orthorhombic cerium nickel carbide (CeNiC2) (Amm2, no. 38) by r²SCAN+D3 -> volume 13.0 Å^3/atom
orthorhombic Bi2I4O13 (P212121, no. 19) by r²SCAN0 -> E_form -0.50 eV/atom
monoclinic tin selenohypodiphosphate (P21/c, no. 14) by r²SCAN+D3 -> volume 25.9 Å^3/atom; vs expt.: volume = 25.25 Å³/atom (diffraction)
CaC2-type lutetium dicarbide by PET-MAD (a learned potential that was trained on r²SCAN), at its own relaxed structure and not DFT's -> E_form -0.29 eV/atom; vs expt.: formation enthalpy = -117 kJ/mol (298 K)
trigonal Rb3Sb2Br9 (P-3m1, no. 164) by PBE+D3 -> volume 36.2 Å^3/atom; vs expt.: volume = 37.89 Å³/atom (diffraction)
Cd4As2Br3 (Pa-3) by OFR2 -> theoretical VBM–CBM gap 1.25 eV
cubic manganese vanadium oxide (MnV2O4) (Fd-3m, no. 227) by rVV10 -> volume 11.0 Å^3/atom; vs expt.: volume = 11.04 Å³/atom (diffraction)
cubic intermetallic Ni2VGa (Fm-3m, no. 225) by MS2 -> unit cell dimension a 5.731 Å; vs expt.: a = 5.806 Å (diffraction)
gallium antimonide by rVV10 (remark: without LO-TO splitting) -> highest Γ-point phonon frequency 205 cm-1; vs expt.: highest zone-centre phonon = 226 cm⁻¹ (by Raman scattering, on a bulk sample)
cubic BaF2 (Fm-3m) by PBE -> maximum phonon frequency at Γ with the non-analytical term correction 323 cm-1, long-wavelength LO phonon frequency ω_LO 323 cm-1; vs expt.: zone-centre LO phonon = 326 cm⁻¹ (infrared absorption)
tetragonal iron digermanide (I4/mcm, no. 140) by optB88-vdW -> E_form -0.02 eV/atom
cubic calcium fluoride (Fm-3m, no. 225) by r²SCAN+D3 -> second-order elastic constant C33 175 GPa, second-order elastic constant C44 36.4 GPa, second-order elastic constant C66 36.4 GPa; vs expt.: C44 = 34.7 GPa (fluorite, single crystal, 293 K, ultrasonic), C66 = 33.8 GPa (fluorite, single crystal)
zinc-blende CdS (F-43m) by revPBE -> second-order elastic constant C33 62.0 GPa, second-order elastic constant C44 25.4 GPa, second-order elastic constant C66 25.4 GPa
FeB-type YNi (Pnma) by r²SCAN0 -> E_form -0.24 eV/atom
Cu2CdSiS4 (Pmn21) by r2SCAN -> unit cell dimension a 7.611 Å, lattice parameter b 6.440 Å, c-axis length 6.239 Å; vs expt.: a = 7.609, b = 6.481, c = 6.249 Å (single crystal, 296 K, single-crystal XRD, on the paper's own axes)
HfB2O5 (P21/c) by optB88-vdW -> bulk elastic modulus 230 GPa; vs expt.: bulk modulus = 223 GPa (single crystal, synchrotron single-crystal X-ray diffraction in a diamond anvil cell)
monoclinic gold(III) chloride (P21/c, no. 14) by PET-MAD (a learned potential that was trained on r²SCAN), at its own relaxed structure and not DFT's -> volume 27.2 Å^3/atom; vs expt.: volume = 26.81 Å³/atom (diffraction)
aluminum nitride by r²SCAN0 -> E_form -1.69 eV/atom; vs expt.: formation enthalpy = -318 kJ/mol (hexagonal, 298 K)
rock-salt barium sulfide (Fm-3m, no. 225), geometry from r2SCAN plus rVV10 nonlocal correlation by evGW0 -> theoretical VBM–CBM gap 4.09 eV; vs expt.: band gap = 3.8 eV (rock salt, indirect)
BaCoF4 (Cmc21) by r²SCAN0 (remark: in its own antiferromagnetic order) -> magnetization M 0.00 μB/atom
FeO (Fm-3m) by optB86b-vdW -> local spin moment on Fe 3.28 μ_B; vs expt.: ordered moment = 4.03 μB (for Fe, for the composition Fe₀.₉₉O, at 8 K, by neutron diffraction, on a powder)
rhombohedral scandium chloride (R-3, no. 148) by HSE06 -> unit cell dimension a 6.457 Å, c-axis length 20.284 Å; vs expt.: a = 6.38, c = 17.78 Å (α-TiCl3 type, X-ray diffraction)
trigonal thallium silver selenide (TlAgSe2) (P-31m, no. 162) by BEEF-vdW -> unit cell dimension a 10.557 Å, c-axis length 7.639 Å; vs expt.: a = 9.7, c = 8.25 Å (298 K)
tetragonal zinc bromide (I41/acd, no. 142) by LDA -> E_form -0.83 eV/atom; vs expt.: formation enthalpy = -76 kcal/mol
monoclinic barium tin sulfide (BaSnS2) (P21/c, no. 14) by r2SCAN -> unit cell dimension a 6.141 Å, lattice parameter b 12.322 Å, c-axis length 6.311 Å, angle between the a and c axes 96.35 deg; vs expt.: a = 6.092, b = 12.162, c = 6.246 Å (monoclinic, P21/c setting, powder XRD, on the paper's own axes)
rock-salt yttrium monosulfide (Fm-3m, no. 225) by r²SCAN+D4 -> volume 20.9 Å^3/atom; vs expt.: volume = 20.65 Å³/atom (diffraction)
β-pyrochlore KOs2O6 by r²SCAN+D4 -> local spin moment on Os 0.65 μ_B
CeRhAs (Pnma) by OFR2 -> unit cell dimension a 7.548 Å, lattice parameter b 4.384 Å, c-axis length 7.147 Å; vs expt.: a = 7.535, b = 4.308, c = 7.365 Å (diffraction, on the paper's own axes)
Co2TiGa (Fm-3m) by BLYP -> unit cell dimension a 5.912 Å; vs expt.: a = 5.85 Å (Heusler)
rhombohedral SnP2S6 (R3, no. 146) by PBEsol -> unit cell dimension a 6.004 Å, c-axis length 19.839 Å; vs expt.: a = 5.999, c = 19.424 Å (layered rhombohedral R3, hexagonal setting)
V2AlC MAX phase (P63/mmc) by HSEsol -> unit cell dimension a 2.857 Å, c-axis length 12.918 Å; vs expt.: a = 2.918 Å (powder, X-ray diffraction)
A15 V3Si (Pm-3n) by RPBE -> bulk elastic modulus 186 GPa; vs expt.: bulk modulus = 177 GPa